Calculated properties

Bi<sub>2</sub>In<sub>8</sub>Ag in C2/m / GGA-PBEsol / computed bandgap: 0.00 eV
CrNaS<sub>2</sub> in P-3m1, in the NaCrSe<sub>2</sub> lattice / MGGAC / largest atomic spin magnetic moment: 3.095 μ_B [measured: unstrained CrNaS2 (O3-type layered, rhombohedral, R-3m): ordered moment = 3 μB (for Cr, quoted experimental value)]
Cs1 O2 Sm1 in R-3m / BEEF-vdW / net magnetization: 1.25 Bohr magnetons per atom
HgS in P6<sub>3</sub>/mmc / HSEsol / N(E) within ~0.2 eV of E<sub>F</sub>: 0.142 states/eV per atom
Sn<sub>4</sub>Cu<sub>2</sub>Co in C2/m / HSE12 / volume: 18.7 Å3/atom
AuMg<sub>2</sub>CrN in P4/mmm / GGA-PBEsol (remark: not the ground state) / elastic stiffness c13: 59.25 GPa / elastic stiffness c33: 291.2 GPa / elastic stiffness c44: 77.10 GPa / largest atomic spin magnetic moment: 2.407 μ_B / Poisson's ratio (Voigt–Reuss–Hill average): 0.229 / speed of sound (longitudinal, polycrystalline): 4.893 km/s
Fe<sub>5</sub>Pt<sub>6</sub>Co in Cmmm / GGA-PBEsol / N(E) within ~0.4 eV of E<sub>F</sub>: 0.829 states/eV per atom / spin polarization ratio near the Fermi energy: -37.89 % / largest atomic spin magnetic moment: 2.923 μ_B
BiOF in R-3m, shear strain of +1.5% between the [1-100] and [0001] directions / r²SCANh / computed bandgap: 4.24 eV [measured: unstrained BiOF (P4/nmm): band gap = 3.4 eV]